First-principles data

## NaInO2 (No. 166)
DFT (PBEsol) results
cell volume per atom: 12.4 Å³/atom

## cubic Laves phase LuAl2 (No. 227)
PBE+D3 results
cell volume per atom: 18.7 Å³/atom

## LiCuVO4 (Imma)
revPBE results
remark: it relaxed far from the starting structure
cell volume per atom: 12.8 Å³/atom
lab value: volume 10.26 Å³/atom (diffraction)

## Sm2Ti2O5S2 (No. 139)
BEEF-vdW results
cell volume per atom: 15.7 Å³/atom
lab value: volume 15.22 Å³/atom (diffraction)

## orthorhombic LaInO3
vdW-DF3-opt2 results
cell volume per atom: 14.1 Å³/atom
lab value: volume 13.97 Å³/atom (295 K, diffraction)

## Rb2In2(Te4O10)(TeO3)2 (No. 2)
HSE06 hybrid DFT results
cell volume per atom: 18.1 Å³/atom
lab value: volume 17.27 Å³/atom (298 K, diffraction)

## YbCl2 (Pbca)
AM05 results
cell volume per atom: 24.8 Å³/atom
lab value: volume 25.61 Å³/atom (diffraction)

## BaTi4O9 (Pmmn)
PBE0 results
cell volume per atom: 12.4 Å³/atom

## B1 CeS
BEEF-vdW results
cell volume per atom: 24.6 Å³/atom
lab value: volume 24.11 Å³/atom (diffraction)

## cubic diamond (C)
r2SCAN+D3 results
cell volume per atom: 5.6 Å³/atom
lab value: volume 5.67 Å³/atom (diffraction)

## pyrite-type SiP2 (Pa-3)
r2SCAN meta-GGA results
cell volume per atom: 15.6 Å³/atom
lab value: volume 15.36 Å³/atom (diffraction)

## columbite MnNb2O6
PBE+U results
cell volume per atom: 12.2 Å³/atom
lab value: volume 11.73 Å³/atom (diffraction)

## pyrite-type NiSe2 (No. 205)
MACE-MPA-0 (a learned potential that was trained on PBE), at its own relaxed structure and not DFT's results
cell volume per atom: 17.3 Å³/atom
lab value: volume 17.65 Å³/atom (diffraction)

## scheelite LiGdF4
LAK results
cell volume per atom: 12.5 Å³/atom

## spinel Na2WO4
optB86b-vdW results
cell volume per atom: 13.6 Å³/atom
lab value: volume 13.59 Å³/atom (298 K, diffraction)

## BaAl4Se7 (No. 7)
r2SCAN meta-GGA results
cell volume per atom: 26.8 Å³/atom
lab value: volume 25.32 Å³/atom (93 K, diffraction)